HSE12s predicts that GaCoCr4S8 (space group #216) has a largest atomic spin magnetic moment of 3.226 Bohr magnetons.

PBEsol gives ferrous pseudobrookite (Ti2FeO5) a largest atomic spin magnetic moment of 3.420 Bohr magnetons.

PBEsol predicts that beta-Co2P2O7 has a largest atomic spin magnetic moment of 2.567 Bohr magnetons.

r2SCANh predicts that the neutral V_Sr defect in SrH2S2 (space group #164) (45-atom simulation cell) (remark: doubtful: the result may have an error that comes from the set-up or the analysis) has a largest atomic spin magnetic moment of 0.063 Bohr magnetons.

PBEsol predicts that CuTiO3 (space group P-1) has a largest atomic spin magnetic moment of 0.524 Bohr magnetons.

rVV10 gives CrPS4 (space group C2/m) a largest atomic spin magnetic moment of 2.716 Bohr magnetons. Experiment gives it an ordered moment of 2.8 μB (for Cr, give or take 0.1, at 3 K, by neutron diffraction, on a powder).

HSE06 predicts that CoBaO3 (space group #166) has a largest atomic spin magnetic moment of 1.509 Bohr magnetons. As measured, CoBaO3 (P63/mmc) has an ordered moment of 0.53 μB (for Co, by neutron diffraction, on a powder).

r2SCAN+D3(BJ)-ATM gives TiK2RbCl6 (space group #148) a largest atomic spin magnetic moment of 0.877 Bohr magnetons.

HSE06 gives CrLi2NaO4 (space group #121) a largest atomic spin magnetic moment of 0.862 Bohr magnetons.

r2SCAN predicts that the Cs_Ba defect (7-fold site) in VBa3O6 (space group #36) (8.33% Cs doping) has a largest atomic spin magnetic moment of 0.679 Bohr magnetons.

r2SCAN+rVV10 predicts that alpha-FeSO4 has a largest atomic spin magnetic moment of 3.537 Bohr magnetons. Experiment gives it an ordered moment of 4.1 μB (orthorhombic, for Fe, 4.2 K).

PBEsol predicts that a (001) slab of CuCd2P2O8 (space group #2) (13.0 Å thick film) has a largest atomic spin magnetic moment of 0.619 Bohr magnetons.

PBEsol+U predicts that CrCoLa2O6 (space group #148) has a largest atomic spin magnetic moment of 3.180 Bohr magnetons.

r2SCAN-L predicts that MnKRb2F6 (space group #87) has a largest atomic spin magnetic moment of 3.640 Bohr magnetons.

LDA predicts that antifluorite ReK2Br6 (remark: not the ground state) has a largest atomic spin magnetic moment of 2.045 Bohr magnetons.

PBEsol+SOC gives a (100) slab of PrTeCl (space group #129) (4.4 Å thick film) a largest atomic spin magnetic moment of 1.957 Bohr magnetons and a largest absolute orbital contribution to an atom's magnetic moment of 1.644 Bohr magnetons.

PBEsol predicts that a (100) slab of MoFr2OCl5 (space group #107) (14.5 Å thick film) has a largest atomic spin magnetic moment of 0.442 Bohr magnetons.

HISS predicts that the (11-20) surface of LiCrSe2 (space group R-3m) (7.3 Å film) has a largest atomic spin magnetic moment of 3.246 Bohr magnetons.

HISS predicts that a (110) slab of RuBa2NaO6 (space group #225) (5.8 Å thick film) has a largest atomic spin magnetic moment of 0.563 Bohr magnetons.

WC predicts that the Sc_Hf defect in Hf2Ba3O7 (space group #139) (1-in-4 replacement) has a largest atomic spin magnetic moment of 0.102 Bohr magnetons.

HSE06 predicts that a (100) slab of MnRbCs2O4 (space group #44) (12.5 Å thick film) has a largest atomic spin magnetic moment of 1.645 Bohr magnetons.

r2SCAN+D3(BJ) predicts that double perovskite RuLa2NaO6 (remark: not the ground state) has a largest atomic spin magnetic moment of 1.773 Bohr magnetons. In experiments on it, the ordered moment is 1.87 μB (for Ru, at 4 K, by neutron diffraction, on a powder).

PBEsol gives a (110) slab of ZnNiCoGe (space group #216) (6.0 Å thick film) a largest atomic spin magnetic moment of 0.214 Bohr magnetons.

HSE06 predicts that PrBi2O4I (space group P4/mmm) has a largest atomic spin magnetic moment of 1.922 Bohr magnetons.

r2SCAN+rVV10 gives a 2D slab of VSe2 (space group #160) (3-layer slab) a largest atomic spin magnetic moment of 1.123 Bohr magnetons.

LDA+U gives Co5Ba5O14 (space group #164) a largest atomic spin magnetic moment of 2.978 Bohr magnetons.

PBEsol predicts that CuSrO6I (space group #149) has a largest atomic spin magnetic moment of 0.916 Bohr magnetons.

r2SCAN+rVV10 gives Na3SbCo2O6 (space group #12) a largest atomic spin magnetic moment of 2.640 Bohr magnetons. Experiment gives it an ordered moment of 1.79 μB (for Co, 1.5 K, neutron powder diffraction).

LDA predicts that the (110) surface of Mg2Cr2O7 (space group C2/m) (9.9 Å film) has a largest atomic spin magnetic moment of 1.723 Bohr magnetons.

HSE06 predicts that Mo substituting for Mg in wolframite-type MgWO4 (space group P2/c) (1 in 4) (remark: doubtful: differences from other cells or methods may come from unequal k-meshes, smearings or other settings) has a largest atomic spin magnetic moment of 1.930 Bohr magnetons.

r2SCAN gives In4MnMgSe3S5 (space group #8) a largest atomic spin magnetic moment of 4.383 Bohr magnetons.

PBEsol+U predicts that a (100) slab of H2MnOCl2 (space group #62) (13.3 Å thick film) has a largest atomic spin magnetic moment of 4.705 Bohr magnetons.